[r2SCAN] ordered Hf₀.₈Ti₀.₂Se₂, atomically thin sheet: ionization energy = 5.62 eV
[PBEsol] tetragonal Hf₂SnSiO₈ (space group No. 119), (100) in-plane biaxial strain of +4.5% (remark: without LO-TO splitting): highest zone-center phonon = 859 cm⁻¹
[LDA] tetragonal B₁₂PbSn (space group No. 123) (remark: doubtful): hole mass (harmonic mean over directions) = 0.396 m_e
[r2SCAN] V₂AlC MAX phase (space group No. 194), under uniaxial strain of +2.4% in the [112̄0] direction: volume = 12.0 Å³ per atom
[LDA] rhombohedral GeBi₂Sb₂I₂ (space group No. 166): hole mass (harmonic mean over directions) = 0.071 m_e
[SevenNet-0 (machine-learned potential)] orthorhombic InGa₃As₃Bi (space group No. 38), P = 4 GPa: volume = 25.5 Å³ per atom
[LDA] rhombohedral ordered Si₀.₅Ge₀.₅ (space group No. 166), (101̄0) in-plane biaxial strain of +3% (remark: without LO-TO splitting): highest zone-center phonon = 470 cm⁻¹; vs experimental value: Si0.5Ge0.5 (diamond-type random alloy, Fd-3m): highest zone-centre phonon 490 cm⁻¹ (film, 300 K, Raman scattering)
[bond-order (force field)] trigonal Cd₃SeTe₂ (space group No. 156), P = 3 GPa (remark: without LO-TO splitting): highest zone-center phonon = 231 cm⁻¹
[revPBE] hexagonal Sc₂BiAlO₆ (scandium bismuth aluminum oxide) (space group No. 187): theoretical band gap = 2.01 eV
[PBE+D3] ZnO (zinc oxide), under uniaxial strain of -1.5% in the [112̄0] direction: lowest optical phonon at the zone centre (negative if imaginary) = 103.8 cm⁻¹
[PBEsol] HfSSe, sheet: electron affinity = 5.03 eV
[r2SCAN] Cu3Sn (space group P63/mmc), +1.5% uniaxial strain along [1-100] (remark: doubtful: the k-mesh, or the interpolation on it, may be too coarse): energy relative to the unstrained cell = 0.481 meV/atom